First-principles data

Q: What does r2SCAN give for GaAl₄BAs₆ in P3m1, #156?
A: The computed direct band gap is 0.451 eV.

Q: What does PET-OMat-S (machine-learned potential) give for SrLi₂Au₂Al₂ in R-3m, #166?
A: The volume is 21.2 A^3/atom.

Q: What does GW (G0W0 from HSE06) give for LiAgCrO₄ in I-4, #82 (+1.2% [001] uniaxial strain)?
A: The computed direct band gap is 4.697 eV and the median photon energy hν for optical transitions is 8.408 eV.

Q: What does r²SCAN+rVV10 give for NbCu₂CoAl₂ in Pmma, #51 (+1% [010] uniaxial strain)?
A: The D(E) averaged from about 0.4 eV below to about 0.4 eV above EF is 0.538 states/eV per atom, the elastic strain energy is 0.494 meV atom⁻¹ and the uniaxial stress σ (positive in tension) is 0.770 GPa.

Q: What does HSE06 give for Pt₃S₃TeSe₂ in Cm, #8 (under biaxial strain of -1.6% in the (001) plane)?
A: The D(E) averaged from about 0.2 eV below to about 0.2 eV above EF is 0.103 states/eV per atom.

Q: What does optPBE-vdW give for Cu₆Hf₂TaAs₆ in P-31m, #162 (under biaxial strain of +1.5% in the (11-20) plane)?
A: The computed electronic band gap is 0.00 eV.

Task: estimate the r2SCAN result for Au₄Ag₃CdIn in P-1, #2 (P-1-ordered, unlike-pair fraction 100%).
Answer: D(E) averaged from about 0.4 eV below to about 0.4 eV above EF 0.272 states/eV per atom and relative energy vs. Cm ordering -1.351 meV atom⁻¹

Q: What does LDA (VWN) give for Sc₅IrIn₄ in P4/mmm, #123 (under biaxial strain of -1% in the (001) plane)?
A: The D(E) averaged from about 0.2 eV below to about 0.2 eV above EF is 0.905 states/eV per atom.

Q: What does PBEsol give for brannerite-type ZnV2O6 in C2/m (+1.5% biaxial strain in the (010) plane) (remark: doubtful)?
A: The electron band mass is 1.59 m₀.

Task: estimate the PET-OMAD-S (machine-learned potential) result for LaLiCdAs₂ in P3m1, #156.
Answer: volume 23.2 A^3/atom

Q: What does MACE-MPA-0 (machine-learned potential) give for V₂Fe₃Co in P6₃/mmc, #194?
A: The lowest zone-center optical phonon frequency (negative if imaginary) is 66.45 cm-1.

Task: estimate the GW (G0W0 from r²SCAN) result for Mg₂SnBeSe₄ in C2/m, #12.
Answer: computed direct band gap 2.018 eV

Q: What does r²SCAN+rVV10 give for 2H-tungsten ditelluride (+1.5% strain along the [11-20] axis, no transverse cell relaxation)?
A: The mean nearest-neighbor separation is 2.725 angstrom, the shortest Te nearest-neighbour distance is 2.725 angstrom and the longest Te bond length in the first coordination shell is 2.735 angstrom.

Q: What does HSE12s give for L12 ScPd₃?
A: The volume is 15.7 A^3/atom.
As measured, it has a volume of 15.50 Å³/atom (diffraction).

Q: What does rVV10 give for C₇H₈Se in P2₁, #4 (at a pressure of 1 GPa)?
A: The lowest zone-center optical phonon frequency (negative if imaginary) is 39.65 cm-1.

Q: What does PET-OMat-S (machine-learned potential) give for ZrHf₂N in P4/nmm, #129?
A: The volume is 17.4 A^3/atom.